First-principles data

## tetragonal MgV₂Pd₂ [I4/mmm]
DFT (PBEsol) results
formation energy: -0.3 eV atom⁻¹

## rhombohedral Fe₆GeO₈ [R-3], start: HSE06
DFT (HSE06) results
HSE06 starting-point band gap for G0W0: 2.54 eV

## tetragonal NiMo₂O₆ [P4₂/mnm]
hybrid DFT (HSE06) results
calculated smallest direct band-gap energy Eg,dir: 2.22 eV
ρ_calc: 6.02 g/cc

## orthorhombic BaFe₂S₄ [Fddd]
DFT (r2SCAN) results
shear modulus G: 16 GPa
Young's modulus (Y): 43 GPa

## trigonal Ba₂SrSn₆ [P-31m]
DFT (r2SCAN) results
shear modulus G: 22 GPa
Young's modulus (Y): 55 GPa

## orthorhombic Sm₂Mn₂AlGe₂Si [Amm2]
DFT (r2SCAN) results
remark: 4f moments left out
maximum local moment m_max: 3.67 μ_B
magnetization: 0.00 T
modulus of the electron spin polarization P(EF): 0.00 %
lowest energy among non-FM spin configurations, referenced to FM: -51.4 meV per magnetic atom

## tetragonal NiPdF₄ [P-42₁m]
r2SCAN+U results
calculated band gap Eg: 2.0 eV

## orthorhombic GeO [Pnma]
r2SCAN+rVV10 results
V/N: 15 Å3/atom

## monoclinic Ga₄O₅ [C2/m]
DFT (r2SCAN) results
ρ_calc: 5.65 g/cc
E_hull (compound itself excluded from the hull): 46 meV atom⁻¹
cohesive energy: 4.74 eV atom⁻¹

## tetragonal WB [I4₁/amd]
DFT (r2SCAN) results
V/N: 15 Å3/atom

## NiPd6InTe [C2/m], u: 7.2, double counting: fixed, bands: pbesol, kelvin: 600
PBEsol+DMFT at 600 K with U = 7.2 eV and a fixed double counting results
DMFT magnetic-ion character of the band-edge states (lesser of the two edge values, 0 if there is no gap or a broad band defines it): 0.00 %

## Mg10MnBi6Te2 [Pm]
r2SCAN+rVV10 results
energy gain ΔE of the lowest spin order identified, collinear or noncollinear, vs. the candidate's own order: 0.0 meV per magnetic atom
energy gain of noncollinear order at fixed geometry: 0.0 meV per magnetic atom
stabilisation energy of non-collinear magnetic order with respect to the lowest-energy collinear order: 0.0 meV per magnetic atom
energy gain of noncoplanar order over the lowest coplanar or collinear state: 0.0 meV per magnetic atom
stabilisation of the most favourable collinear or non-collinear magnetic structure with respect to FM: 123 meV per magnetic atom
magnetization allowing for noncollinear spins: 0.00 T

## orthorhombic LaCo₄Ru [Cmmm]
DFT (r2SCAN) results
ρ_calc: 8.60 g/cc
E_hull (compound itself excluded from the hull): 93 meV atom⁻¹
cohesive energy: 4.84 eV atom⁻¹
electronic density of states at the Fermi level N(EF): 0.74 per eV per atom

## monoclinic Fe₃Ni₂N [C2/m]
DFT (r2SCAN) results
V/N: 11 Å3/atom

## monoclinic Na₄B₂O₅ [C2/c]
the RPA on the volume (on PBEsol's orbitals) results
V_RPA: 11.28 Å3/atom
observed: volume 11.42 Å³/atom (diffraction)

## Ti2Ga2N [Cm]
DFT (r2SCAN) results
V/N: 14 Å3/atom